Task: estimate the DFT-PBE result for Pt₂Ga (Pnma, no. 62).
Answer: calculated VBM–CBM gap 0.00 eV

Q: What does DFT-HSE06 give for rhombohedral lanthanum oxyfluoride?
A: The calculated VBM–CBM gap is 5.87 eV.

Task: estimate the DFT-r2SCAN result for VCrNi4 (Pmmm).
Answer: calculated VBM–CBM gap 0.00 eV

Q: What does DFT-r2SCAN give for SrRu₂GeSi (Fdd2, no. 43)?
A: The calculated VBM–CBM gap is 0.00 eV.

Q: What does DFT-HSE06 give for lithium aluminum disulfide (Pmc2₁, no. 26)?
A: The calculated VBM–CBM gap is 4.43 eV.

Q: What does DFT-HSE06 give for KMn₄P₃ (P4/mmm, no. 123)?
A: The calculated VBM–CBM gap is 1.10 eV.

Experimentally, Sr3V2O8 (R-3m) has a band gap of 3.75 eV (powder, UV-vis diffuse reflectance).
Q: What does DFT-HSE06 give for strontium orthovanadate (R3̄m, no. 166)?
A: The calculated VBM–CBM gap is 5.30 eV.

Q: What does DFT-r2SCAN give for ZrRhPb (F-43m)?
A: The calculated VBM–CBM gap is 0.00 eV.

Task: estimate the DFT-HSE06 result for PtBr4 (Fdd2).
Answer: calculated VBM–CBM gap 0.24 eV

Q: What does GW (G₀W₀@r2SCAN) give for NaGe (C2/c) (start: r²SCAN)?
A: The calculated VBM–CBM gap is 1.52 eV.

Task: estimate the DFT-HSE06 result for PbGeTe₂ (R3m, no. 160).
Answer: calculated VBM–CBM gap 1.11 eV

Task: estimate the DFT-HSE06 result for LaVTeO₆ (P4̄2₁m, no. 113).
Answer: calculated VBM–CBM gap 4.14 eV

Q: What does DFT-HSE06 give for S2O7I3Cl3 (P1)?
A: The calculated VBM–CBM gap is 2.49 eV.

Q: What does r2SCAN+D4 give for AlICl₂ (C2/m, no. 12)?
A: The calculated VBM–CBM gap is 4.40 eV.

Q: What does DFT-HSE06 give for CsTl₂I₄ (I4/mmm, no. 139)?
A: The calculated VBM–CBM gap is 1.20 eV.

Task: estimate the r2SCAN+rVV10 result for Cs2AuBi (P-3m1).
Answer: calculated VBM–CBM gap 0.00 eV